- orthorhombic BeHg₂Te₃ (Cmc2₁, No. 36), temperature: 300: DFT-PBEsol κ_lat,c (300 K, BTE, PBEsol) 1.36 W/(m K)
- orthorhombic GeLi₂O₃ (Cmc2₁, No. 36), temperature: 300: DFT-PBEsol κ_lat,c (300 K, BTE, PBEsol) 15.37 W/(m K)
- tetragonal AlCuTe₂ (I-42d, No. 122), temperature: 300: DFT-PBEsol κ_lat,c (300 K, BTE, PBEsol) 11.64 W/(m K) [expt.: thermal conductivity = 0.032 W/(cm K), or 3.2 W/(m K) (chalcopyrite)]
- chalcopyrite AgGaSe₂, temperature: 300: DFT-PBEsol κ_lat,c (300 K, BTE, PBEsol) 1.02 W/(m K) [expt.: thermal conductivity = 1 W/(m K) (single crystal, along c)]
- AgGaTe2 (I-42d), temperature: 300: DFT-PBEsol κ_lat,c (300 K, BTE, PBEsol) 2.48 W/(m K) [expt.: thermal conductivity = 1 W/(m K) (chalcopyrite, 300 K)]
- rhombohedral AlGaSb₂ (R3m, No. 160), temperature: 300: DFT-PBEsol κ_lat,c (300 K, BTE, PBEsol) 30.03 W/(m K)
- ilmenite-type GeO₃Zn, temperature: 300: DFT-PBEsol κ_lat,c (300 K, BTE, PBEsol) 6.22 W/(m K)
- 9R-BaGeO3 (R-3m), temperature: 300: DFT-PBEsol κ_lat,c (300 K, BTE, PBEsol) 3.28 W/(m K)
- Al₂MgO₄ spinel (Fd-3m, No. 227), temperature: 300: DFT-PBEsol κ_lat,c (300 K, BTE, PBEsol) 33.25 W/(m K) [expt.: thermal conductivity = 15.1 W/(m K) (spinel, ceramic)]
- tetragonal MgO₆Sr₂W (I4/m, No. 87), temperature: 300: DFT-PBEsol κ_lat,c (300 K, BTE, PBEsol) 2.22 W/(m K)
- tetragonal BCu₂InSe₄ (I-4, No. 82), temperature: 300: DFT-PBEsol κ_lat,c (300 K, BTE, PBEsol) 3.38 W/(m K)
- cubic GeIn₄S₄ (Pa-3, No. 205), temperature: 300: DFT-PBEsol κ_lat,c (300 K, BTE, PBEsol) 3.19 W/(m K)
- zinc-blende AsGa, temperature: 300: DFT-PBEsol κ_lat,c (300 K, BTE, PBEsol) 38.03 W/(m K) [expt.: thermal conductivity = 46 W/(m K) (typical value)]
- antiperovskite BrLi₃O (Pm-3m, No. 221), temperature: 300: DFT-PBEsol κ_lat,c (300 K, BTE, PBEsol) 5.09 W/(m K)
- trigonal CaO₆SiTe (P312, No. 149), temperature: 300: DFT-PBEsol κ_lat,c (300 K, BTE, PBEsol) 5.47 W/(m K)
- hexagonal CdS, temperature: 300: DFT-PBEsol κ_lat,c (300 K, BTE, PBEsol) 13.34 W/(m K) [expt.: thermal conductivity = 20 W/(m K) (along c, 300 K)]
- orthorhombic HfO₄Sn (Cmmm, No. 65), temperature: 300: DFT-PBEsol κ_lat,c (300 K, BTE, PBEsol) 40.95 W/(m K)
- triclinic Ga₂O₅Si (P-1, No. 2), temperature: 300, grain: 20: DFT-PBEsol κ_lat,c (300 K, BTE, PBEsol) 7.69 W/(m K)
- OsSbSe (P21/c), temperature: 300: DFT-PBEsol κ_lat,c (300 K, BTE, PBEsol) 22.48 W/(m K)
- Ba2ZnS3 (Pnma), temperature: 300: DFT-PBEsol κ_lat,c (300 K, BTE, PBEsol) 1.62 W/(m K)
- orthorhombic CdSSe₄Zn₄ (Imm2, No. 44), temperature: 300: DFT-PBEsol κ_lat,c (300 K, BTE, PBEsol) 9.90 W/(m K)
- BaGa2GeSe6 (P1), temperature: 300: DFT-PBEsol κ_lat,c (300 K, BTE, PBEsol) 0.57 W/(m K) [expt.: BaGa2GeSe6 (R3): thermal conductivity = 0.76 W/(m K) (along c, 298 K)]
- rhombohedral CaGaO₁₂P₃Ti (R3c, No. 161), temperature: 300: DFT-PBEsol κ_lat,c (300 K, BTE, PBEsol) 1.60 W/(m K)
- tetragonal ZrOS (P4/nmm), temperature: 300, grain: 20: DFT-PBEsol κ_lat,c (300 K, BTE, PBEsol) 13.84 W/(m K)
- Zn2Ge3O8 (P4332), temperature: 300: DFT-PBEsol κ_lat,c (300 K, BTE, PBEsol) 10.20 W/(m K)
- tetragonal Ag₂CdSiTe₄ (I-42m, No. 121), temperature: 300: DFT-PBEsol κ_lat,c (300 K, BTE, PBEsol) 1.10 W/(m K)
- tetragonal AgInSe₄Zn₂ (I-42m, No. 121), temperature: 300: DFT-PBEsol κ_lat,c (300 K, BTE, PBEsol) 2.92 W/(m K)
- tetragonal BeCdP₄Sn₂ (I-4, No. 82), temperature: 300: DFT-PBEsol κ_lat,c (300 K, BTE, PBEsol) 16.59 W/(m K)
- triclinic InNa₃O₃ (P-1, No. 2), temperature: 300: DFT-PBEsol κ_lat,c (300 K, BTE, PBEsol) 2.04 W/(m K)
- orthorhombic BaCl₄Zn (Pbcn, No. 60), temperature: 300: DFT-PBEsol κ_lat,c (300 K, BTE, PBEsol) 0.56 W/(m K)
- trigonal GaO₃Si (P-31m, No. 162), temperature: 300: DFT-PBEsol κ_lat,c (300 K, BTE, PBEsol) 26.90 W/(m K)
- trigonal O₆SnTi₂ (P-31m, No. 162), temperature: 300, grain: 20: DFT-PBEsol κ_lat,c (300 K, BTE, PBEsol) 6.82 W/(m K)